HSE06 gives AgMnInSe3 (P1) a total magnetic moment per atom of 0.00 μB per atom.

AM05 gives Ba5Sb2OS (P4/mmm) an incompressibility of 38 GPa.

GGA-PBEsol gives infinite-layer CuSrO$_{2}$ (P4/mmm) a phonon contribution to the basal-plane electrical resistivity at 300 K of 6.604 micro-ohm cm, a phonon-limited resistivity along the c axis at 300 K of 725.0 micro-ohm cm, an electron-phonon coupling parameter of 0.140 and an average distance an electron travels between collisions at 300 K of 22.01 nm.

optB86b-vdW predicts that monoclinic ThCdBr$_{6}$ (C2/m) has a harmonic average of the effective mass of holes over crystal directions of 1.722 mₑ.

HSE06 gives cubic AgAuCaMg (F$\bar{4}$3m) a lowest zone-center optical phonon frequency (negative if imaginary) of 53.58 cm⁻¹.

optB88-vdW gives triclinic ordered CuIn$_{0.5}$Ga$_{0.5}$TeSe (P1) (remark: doubtful: it includes the strain energy of another functional's geometry) a heat of formation of -0.34 eV per atom.

r²SCAN predicts that rhombohedral ordered Hg$_{0.25}$Cd$_{0.75}$S$_{0.75}$Se$_{0.25}$ (R3m) (remark: doubtful) has a mean electronic dielectric constant ε$_{∞}$ of 6.869 and a directionally averaged long-wavelength refractive index of 2.621.

r²SCAN predicts that Fr3At2IBr3Cl3 (Cm) has a lattice parameter a of 17.67 Å, a b of 6.606 Å, a c-axis length of 8.765 Å, a theoretical density of 5.303 g/cm³, a mean nearest-neighbor separation of 2.932 Å and an interaxial angle β in the conventional cell of 107.0 deg.

SevenNet-0 (machine-learned potential) gives trigonal TaTiSi$_{3}$C$_{5}$ (P3m1) a volume of 11.6 Å^3/atom.

HSE06 gives orthorhombic VTiB$_{4}$ (Immm) a heat of formation of -0.98 eV per atom.

HSE06 predicts that monoclinic Al$_{3}$PAsSb (Cm) (at p = 1 GPa) has a calculated VBM–CBM gap of 1.45 eV.

PET-OMat-S+D3(BJ) (machine-learned potential) gives tetragonal TaLiNa$_{2}$S$_{4}$ (P$\bar{4}$2m) (ε_[100] = +2%, uniaxial) a strain energy per atom of 1.158 meV atom⁻¹ and a tension-positive uniaxial stress of 0.528 GPa.

PET-MAD-S 1.6 (machine-learned potential) gives BaHgAsH (P4/nmm) (remark: without LO-TO splitting) a maximum zone-center phonon frequency (no LO-TO splitting) of 741 cm⁻¹.

HSE06 predicts that orthorhombic Pt$_{2}$IrCr$_{3}$Zr$_{6}$ (Cmmm) has a mean density of states in a window of roughly ±0.4 eV centred on E$_{F}$ of 0.564 states/eV per atom, a spin polarization around the Fermi energy of -17.91 % and a max. atomic spin moment m$_{s}$ of 3.440 Bohr magnetons.

r²SCAN predicts that SrCuSn3 (I4mm) has a theoretical density of 6.507 g/cm³, a mean nearest-neighbor separation of 2.807 Å, a lattice parameter a of 4.878 Å, a c-axis length of 10.88 Å and a mean first-shell distance at the Sn site of 2.881 Å.

LDA predicts that tetragonal Lu$_{2}$Ba$_{3}$S$_{6}$ (I4/mmm) has a heat of formation of -2.18 eV per atom.

SOGGA gives ZnCd5S2Te4 (P3m1) a volume of 29.5 Å^3/atom.

HSE06 gives monoclinic SnCaC$_{4}$N$_{4}$S$_{4}$ (C2) a heat of formation of -0.11 eV per atom.

vdW-DF2 gives LaCu2Al (R-3m) a volume of 21.4 Å^3/atom.

GGA-PBEsol predicts that YZrB4 (P6/mmm) has a volume of 10.9 Å^3/atom.

HSE06 predicts that tetragonal In$_{4}$CuAu (P4/mmm) ((110) plane strained biaxially by +1%) has a calculated VBM–CBM gap of 0.00 eV.

GGA-PBEsol gives HfTi2GeO8 (Cmmm) (on the lattice of HfSn2GeO8) a calculated E$_{g}$ (direct) of 1.633 eV.

r2SCAN+D3(BJ) gives monoclinic SeOF$_{2}$ (P2$_{1}$/m) (remark: doubtful) a volume of 15.7 Å^3/atom. Experimentally, SeOF2 (Pca21) has a volume of 16.44 Å³/atom (diffraction).

r2SCAN+D3(BJ) gives RbCsMgBrCl3 (I4mm) (remark: doubtful: it includes the strain energy of another functional's geometry) a heat of formation of -2.28 eV per atom.

HSE12 predicts that monoclinic CdBeSe$_{2}$ (Cm) (at p = 1 GPa) has a calculated E$_{g}$ (direct) of 2.818 eV.

LDA gives rhombohedral Ag$_{3}$Ni$_{2}$ (R$\bar{3}$m) a total magnetic moment per atom of 0.08 μB per atom.

LDA gives HfZrTiO6 (P3m1) a harmonic average of the effective mass of holes over crystal directions of 3.483 mₑ.

rVV10 predicts that monoclinic ordered ZrS$_{0.5}$SeTe$_{0.5}$ (Cm) (ε_[010] = -1.5%, uniaxial) has a mean density of states in a window of roughly ±0.2 eV centred on E$_{F}$ of 0.133 states/eV per atom, a strain energy per atom of 1.672 meV atom⁻¹ and a tension-positive uniaxial stress of -1.236 GPa.

HSE06 gives tetragonal PdFeP (P4/nmm) (remark: doubtful; without LO-TO splitting) a maximum zone-center phonon frequency (no LO-TO splitting) of 397 cm⁻¹.

revTPSS predicts that monoclinic Mg$_{3}$GeC$_{2}$N$_{6}$ (C2/m) has a harmonic average of the effective mass of holes over crystal directions of 1.066 mₑ.

B3LYP predicts that SiGe (P3m1) (at 3 GPa) has a calculated VBM–CBM gap of 1.67 eV. Measurements on Si0.5Ge0.5 (alloy, amorphous) find an optical gap of 1.43 eV (film, hydrogenated a-Si,Ge:H, about 50 at.% Ge, magnetron sputtered, Tauc plot).

GGA-PBEsol predicts that Ba2La2O2S3 (C2/m) (remark: doubtful: it relaxed to a cell whose proportions differ from the given one's by over 8%) has an average electron effective mass of 0.75 mₑ.